- CaB2C6 (Fmm2): hybrid DFT (HSE06) computed minimum direct band gap 1.02 eV
- BeCO3 (Aem2): r2SCAN0 computed energy gap 9.2 eV
- CaV2O4 (calcium vanadium oxide) (P21/m): DFT (r2SCAN) largest atom-resolved magnetic moment 1.41 Bohr magnetons, saturation magnetic polarisation Js 0.00 T, ferromagnetic stabilization energy relative to the lowest competing magnetic order -73 meV per magnetic atom [experiment: CaV2O4 (low-temperature monoclinic distorted CaFe2O4 type, P21/c): ordered moment 1.3 μB (single crystal, for V, 4.2 K, zero-field 51V NMR)]
- LuAgSe2 (lutetium silver selenide) (P-3m1): DFT (r2SCAN) mean atomic volume 23 Å3/atom
- SrIrSi (P213): DFT (r2SCAN) calculated density 7.52 g/cm^3, atomisation energy per atom 5.32 eV per atom, DOS at the Fermi level 0.70 per eV per atom
- IrTlGe4 (iridium thallium germanide) (I4/mcm): DFT (r2SCAN) bulk modulus 46 GPa
- Mn3O4 (manganese oxide) (Pbam): DFT (r2SCAN) heat of formation -2.0 eV per atom [experiment: Mn3O4 (I41/amd): formation enthalpy -1387 kJ/mol (298 K, nonstoichiometric compound)]
- Tl2BeGeTe4 (I-42m): r2SCAN+rVV10 heat of formation -0.3 eV per atom
- intermetallic Y3Mg2Ga3 (P63/mcm): DFT (PBE) magnetization M 0.0 μB/atom
- Ba2FeTiO6 (barium iron titanium oxide) (I4/mmm): DFT (PBE) heat of formation -2.5 eV per atom
- K2InIO6 (Fm-3m): DFT (PBE) computed energy gap 0.0 eV
- AlOCl (Pmmn), orbitals: Al Cl O: r2SCAN+D4 exfoliation energy 12.1 meV/Å², Al s-orbital character of the VBM in the freestanding monolayer 0.0 %, proportion of aluminum p states at the top of the valence band of a free-standing single layer 0.0 %, Cl s-orbital character of the VBM in the freestanding monolayer 0.0 %, proportion of chlorine p states at the top of the valence band of a free-standing single layer 99 %, O s-orbital character of the VBM in the freestanding monolayer 0.0 %